| Compound | Symmetry | Case | lab value | Theory | Remark | Result |
|---|---|---|---|---|---|---|
| CaGe$_2$Cl$_6$ | #14 | - | - | HSE | - | calculated minimum direct band gap 4.97 eV; calculated E$_{gap}$ with SO coupling 4.78 eV |
| Y$_3$Pd$_2$Si$_3$ | #63 | - | - | r²SCAN | - | density ρ 5.96 g/cc; E$_{compound}$ − E$_{competing}$ phases 3 meV per atom; cohesive energy E$_c$ 5.34 eV atom⁻¹; DOS at the Fermi level 0.30 per eV per atom |
| MoSiB | #63 | (010)-oriented surface, slab: large | - | BEEF-vdW, on RPBE's structures | - | energy of adsorption E$_{ad}$ of hydrogen at the BEEF-vdW level 0.05 eV |
| Li2O | Fm-3m | - | band gap = 8.0 eV | an optimally tuned hybrid | - | calculated E$_g$ 8.4 eV |
| SrLa$_2$Al$_2$O$_7$ | #63 | (010)-oriented surface | - | r²SCAN | - | IP 4.2 eV |
| HgO2 | Pbca | - | - | HSE | - | calculated minimum direct band gap 2.31 eV; calculated E$_{gap}$ with SO coupling 1.87 eV |
| Lu$_8$Y$_7$MoO$_{18}$(O$_2$)$_7$ | #8 | - | - | r²SCAN | - | enthalpy of formation -3.1 eV atom⁻¹ |
| Ru$_3$Rh$_7$ | #12 | - | - | r²SCAN | - | shear modulus μ 182 GPa; elastic modulus (E) 454 GPa |
| NaMgN | #129 | - | - | r²SCAN | - | bulk modulus B 68 GPa |
| Ag$_2$BeSiS$_4$ | #82 | (121)-oriented surface | - | r²SCAN | - | specific surface energy 0.5 J/m2 |
| Hf4N3 | R3m | interstitial Cl | - | r²SCAN | - | binding energy for single-Cl insertion -0.52 eV; effective volume of one added chlorine atom 12.1 Å3; change in total magnetic moment of the cell on adding one Cl atom -8.01 μB |
| ErPtIn | P-62m | - | - | r²SCAN | 4f moments left out | net magnetic moment μ 0.0 μB per atom |
| TiTa2Mo | Immm | - | - | r²SCAN | - | net magnetic moment μ 0.0 μB per atom |
| Ta7Nb8SnC16 | P-1 | no spin | - | r²SCAN | - | density ρ 10.64 g/cc; cohesive energy E$_c$ 7.75 eV atom⁻¹; DOS at the Fermi level 0.317 per eV per atom |
| Th$_3$Mn$_2$Ge$_7$ | #65 | - | - | r²SCAN | - | density ρ 8.97 g/cc; E$_{compound}$ − E$_{competing}$ phases 64 meV per atom; cohesive energy E$_c$ 4.81 eV atom⁻¹; DOS at the Fermi level 0.35 per eV per atom |
| Ba$_3$Pt$_4$Sb$_4$ | #71 | (011)-oriented surface | - | r2SCAN+rVV10 | - | specific surface energy 0.7 J/m2 |